With phonons alone in r²SCAN, at 300 K, we obtain for Zr2AsTe (No. 194) a r2SCAN electron mean free path at 300 K of 4.9 nm. In experiments on LiGe (I41/a), the volume is 17.23 Å³/atom (293 K, diffraction). Calculations on LiGe (No. 123) with r2SCAN meta-GGA yield a mean atomic volume of 15.5 Å³/atom. Calculations on Na2Sn2O3 (No. 155) with HSE06 hybrid DFT yield a theoretical direct band gap of 2.32 eV, a volumetric mass density of 4.43 g/cm3 and an energy relative to the most stable decomposition products of 126 meV per atom. As measured, AlAsO4 (alarsite, P3121) has a density of 3.32 g/cm³. With r2SCAN meta-GGA, we obtain for AlAsO4 (No. 109) a volumetric mass density of 5.12 g/cm3, an energy relative to the most stable decomposition products of 22 meV per atom and an E_coh of 5.12 eV per atom. With PBE, from the optical spectrum, we obtain for Li2CaGa2 (No. 139) (wavelength: 633, thickness: 10) a free-carrier plasma frequency ω_p of 5.37 eV. Calculations on Br3Cl (No. 28) with r²SCAN+D4 yield a mean atomic volume of 33.2 Å³/atom. Calculations on BaCu2Sb2 (No. 129) with r²SCAN+rVV10 yield a net spin moment of 0.00 μB per atom. With r2SCAN meta-GGA, we obtain for SrLa4Ti4O15 (No. 158) a rigidity modulus of 77 GPa and a Young's modulus of 199 GPa. With r²SCAN+rVV10, we obtain for Ra2LaI2Br5 (No. 11) a volumetric mass density of 5.68 g/cm3, an energy relative to the most stable decomposition products of 50 meV per atom and an E_coh of 4.06 eV per atom. With r²SCAN+rVV10, we obtain for TlI (No. 63) a minimum optical phonon frequency at q = 0 of 24 cm^-1 and a max. Gamma-point phonon frequency (incl. LO/TO splitting) of 95 cm^-1. Calculations on BaCrSe2 (No. 63) with r2SCAN meta-GGA yield a mean atomic volume of 28.9 Å³/atom. With r2SCAN meta-GGA, we obtain for LiHoS2 (No. 166) (temperature: 300, carriers: holes, doping: 19) an AMSET hole mobility along the second-best axis at 300 K of 6 cm²/(V s), a polar optical phonon (POP) fraction of intrinsic hole scattering at 300 K of 91 %, a hole mobility at p = 10¹⁹ cm⁻³ and 300 K (AMSET) of 18 cm²/(V s), a σ (p = 10¹⁹ cm⁻³, 300 K, AMSET) of 29 S/cm, a peak p-type ZT at 300 K with an assumed lattice thermal conductivity of 0.30 and a hole deformation potential Ξ_h of 2.6 eV. With phonons alone in PBEsol, at 300 K, we obtain for HfTa3C4 (No. 166) a 300 K mean free path of conduction electrons of 5.4 nm. Calculations on La3AlO6 (No. 36) with r2SCAN meta-GGA yield a net spin moment of 0.00 μB per atom. With r2SCAN meta-GGA, we obtain for La2O2(CN2) (No. 164) a theoretical band gap of 4.08 eV. Calculations on As2S3 (No. 4) with at 0 K, r²SCAN+rVV10 yield a largest component of the clamped Pockels tensor of 5.76 pm/V, a highest clamped EO figure of merit n³r of 94.4 pm/V and a clamped (n³r/ε)_max with ε along the field of 10.25 pm/V.